Calculated properties

CdInAlO₄ (Imma, No. 74) by r2SCAN → mean atomic volume 12.1 Å^3/atom
Na₄PtO₄ (I4/m, No. 87) by PBEsol → mean atomic volume 13.2 Å^3/atom
Hf₂TiZrO₈ (P4̄2m, No. 111) by SevenNet-l3i5 (machine-learned potential) → mean atomic volume 11.0 Å^3/atom
Si3GeN4O2 (P1) by SevenNet-0+D3(BJ) (machine-learned potential) → mean atomic volume 12.3 Å^3/atom
spinel CdIn₂O₄ by PBE → mean atomic volume 14.5 Å^3/atom [experiment: volume = 13.75 Å³/atom (diffraction)]
Zn₂PI (R3m, No. 160) by PBE+D3(BJ) → mean atomic volume 25.1 Å^3/atom
PbBrI (P3m1, No. 156) by LDA → mean atomic volume 35.7 Å^3/atom
CsRbO (F4̄3m, No. 216) by PBEsol → mean atomic volume 27.3 Å^3/atom
GaBi (P4/nmm) by MACE-MPA-0 (machine-learned potential) → mean atomic volume 27.9 Å^3/atom
AuP₂I (Pmma, No. 51) by PBEsol → mean atomic volume 23.5 Å^3/atom
rock-salt YSe (Fm3̄m, No. 225) by PET-OMAD-S (machine-learned potential) → mean atomic volume 23.0 Å^3/atom [experiment: volume = 23.19 Å³/atom (diffraction)]
Au by PBE → mean atomic volume 17.9 Å^3/atom [experiment: volume = 16.88 Å³/atom (293 K, diffraction)]
SnGe₂SiO₈ (P2, No. 3) by SevenNet-0 (machine-learned potential) → mean atomic volume 9.8 Å^3/atom
Ga₂AsBr (Pmn2₁, No. 31) by LDA → mean atomic volume 27.0 Å^3/atom
MgScB₄ (Immm, No. 71) by optB88-vdW → mean atomic volume 9.9 Å^3/atom
Si2CGe (R3m) by PBEsol → mean atomic volume 15.0 Å^3/atom
cubic ScN by PET-OMat-S (machine-learned potential) → mean atomic volume 11.5 Å^3/atom [experiment: volume = 10.94 Å³/atom (diffraction)]
NaLiTaNbO₆ (R3, No. 146) by r2SCAN → mean atomic volume 11.4 Å^3/atom
baddeleyite-type TiO₂ by SevenNet-0 (machine-learned potential) → mean atomic volume 9.9 Å^3/atom [experiment: volume = 8.68 Å³/atom (diffraction)]
SnSi₅ (I4̄m2, No. 119) by PBEsol → mean atomic volume 22.2 Å^3/atom
InGaSc₂O₆ (Cm, No. 8) by PBE → mean atomic volume 12.5 Å^3/atom
Li₂TaNbO₆ (R3, No. 146) by PBE → mean atomic volume 10.8 Å^3/atom
SnSi2O6 (C2) by rigid-ion Morse (force field) → mean atomic volume 14.8 Å^3/atom
InGa₂Al₃P₆ (Cm, No. 8) by GFN1-xTB (tight binding) → mean atomic volume 22.4 Å^3/atom